Compound, Symmetry, Functional, Cell volume per atom [A^3/atom], measured
HfSnO₄, No. 13, r2SCANh, 12.0, -
Mg₂ZnTe₃, No. 9, HSE06, 32.1, -
LiAgGa₂, No. 123, r2SCAN+rVV10, 15.7, -
Li₂UO₄, No. 62, r²SCAN, 11.6, volume = 11.73 Å³/atom (diffraction)
LiPd2Ag, I4/mmm, r²SCAN, 15.0, -
Ba₁₆CrGe₁₆Si₁₅, No. 146, r²SCAN, 26.8, -
Mn₃CoRu₉, No. 1, r²SCAN, 13.4, -
Na₂BaGeO₄, No. 121, HSE06, 14.8, -
MgSn₂As₂, No. 166, r2SCAN+rVV10, 23.7, -
Bi₁₅Mg₃₂VO₇₂, No. 143, r²SCAN, 11.4, -
Ag₂GaAlO₄, No. 164, HSE06, 11.5, -
SrRhSn₄, No. 63, r2SCAN+rVV10, 24.6, -
MgAl₂Ge₂, No. 164, r²SCAN, 19.7, -
CuUF₆, No. 148, r2SCAN+rVV10, 14.5, -
Ag2S2O7, P-1, r2SCAN+rVV10, 12.5, -
TlHP₂O₇, No. 14, r2SCAN+rVV10, 13.3, "volume = 12.65 Å³/atom (295 K, diffraction)"